Computed values

Compound & Space group & Functional & K0 [GPa] & experiment \\
\hline
Pd₁₄AlSn & P4/mmm & r2SCAN & 180 & - \\
NiRhGe & Pnma & r²SCAN+rVV10 & 221 & - \\
Mn₆Co₅Ga & Cmmm & r2SCAN & 152 & - \\
strontium metasilicate (SrSiO₃) & Pm3̄m & r2SCAN & 229 & bulk modulus = 211 GPa (diamond-anvil cell P-V data) \\
Ca3IrSi3 & Cmcm & r2SCAN & 79 & - \\
La₄O₄S₃ & Amm2 & r²SCAN+rVV10 & 89 & - \\
Pb₂La₄I₃ & P3̄m1 & r²SCAN+rVV10 & 28 & - \\
Zr₅NbC₆ & C2/m & r2SCAN & 244 & - \\
CuHg₂BS₄ & I4̄ & r2SCAN & 81 & - \\
Mo6Co7 & R-3m & r2SCAN & 236 & - \\
Y₄GeS₃ & I4/mmm & r2SCAN & 89 & - \\
PbSn₄Te₅ & I4/mmm & r²SCAN+rVV10 & 46 & - \\
Pr₃SbTe₂ & Immm & PBEsol & 63 & - \\
SrZnSe₂ & Pmn2₁ & r²SCAN+rVV10 & 46 & - \\
Sc₆Fe₂Hg & Immm & r2SCAN & 69 & - \\
forsterite (dimagnesium silicate) & Pnma & r²SCAN+rVV10 & 135 & bulk modulus = 129.5 GPa (forsterite) \\
fcc zirconium & - & r2SCAN & 89 & Zr (P63/mmc): bulk modulus = 95.3 GPa (polycrystal, ultrasonic interferometry) \\
potassium hexaboride (KB₆) & Pm3̄m & r2SCAN & 139 & - \\
MgZnPN₃ & Cc & r²SCAN+rVV10 & 182 & - \\
YCrTeO₆ & P3̄1c & r2SCAN & 162 & - \\
TmRu & Pm3̄m & r2SCAN & 131 & - \\
CsKSe₃ & Cmc2₁ & r²SCAN+rVV10 & 18 & - \\
CuNbO₃F & P1̄ & r²SCAN+U & 94 & - \\
pyrochlore Lu₂V₂O₇ & - & r²SCAN+U & 219 & - \\
CaRhCu & Pnma & r2SCAN & 87 & - \\
Hf₆CoGa₂ & P6̄2m & r2SCAN & 127 & - \\
Ce₄Ge₅Si₂ & P2/m & r2SCAN & 75 & - \\
La₂NiOsO₆ & R3̄ & r2SCAN & 182 & - \\
UCoSn & P6̄2m & r2SCAN & 108 & - \\
Pd₆BeSb₂ & P6̄2m & r2SCAN & 151 & - \\
Na₂CuGaO₄ & P2/m & r²SCAN+U & 97 & - \\
MnInAlS₄ & I4̄ & r²SCAN+rVV10 & 42 & - \\